Calculated properties

Within DFT-PBEsol, WN$_2$ (P-6m2, hexagonal) is found to have a volume per atom of 9.4 Å³ per atom. Experimentally, WN2 (R-3m) has a volume of 13.18 Å³/atom (diffraction).
Within DFT-r2SCAN, Sc$_2$ZnAl (Cmmm, orthorhombic) is found to have a volume per atom of 18.9 Å³ per atom.
Within DFT (LDA), La$_2$SnN (R-3m, rhombohedral) is found to have a DOS within ~0.2 eV of E$_F$ of 0.453 states/eV per atom and a mean Fermi velocity ⟨v$_F$⟩ of 4.444 10⁵ m/s.
LaRu2GeSi (I4mm) (on the lattice of LaCo2GeSi) was studied in DFT-HSE06, where its DOS within ~0.2 eV of E$_F$ equals 0.434 states/eV per atom.
Within WC, Sb$_3$Ga$_2$N$_4$As (R3m, rhombohedral) (remark: doubtful: it relaxed to a cell whose proportions differ from the given one's by over 8%) is found to have a DOS within ~0.2 eV of E$_F$ of 0.293 states/eV per atom.
Cs2ThCl5I (I4mm) was studied in DFT-PBEsol, where its formation energy per atom equals -2.11 eV atom⁻¹.
Within PET-OMAD-S (machine-learned potential), TaCuZn2 (P4/mmm) is found to have a B$_0$ of 143 GPa.
Within DFT-PBEsol, LiCdBiF6 (P3) is found to have a volume per atom of 11.9 Å³ per atom.
Within DFT-r2SCAN, ordered In0.5Al0.5GaS3 (Cm) is found to have a volume per atom of 20.4 Å³ per atom.
Within DFT-PBEsol, ZnRh2Ga (Fm-3m) is found to have a lowest Γ-point phonon frequency excluding acoustic modes (imaginary reported as negative) of 188.0 cm^-1.
InGa2AlSb4 (Amm2) was studied in PBEsol+D3(BJ) (remark: doubtful: it includes the strain energy of another functional's geometry), where its formation energy per atom equals -0.02 eV atom⁻¹.
Within DFT-r2SCAN, double perovskite Sr$_2$ZnMoO$_6$ (I4/m, tetragonal) is found to have a volume per atom of 12.4 Å³ per atom. In experiments on Sr2ZnMoO6 (I4/m), the volume is 12.46 Å³/atom (diffraction).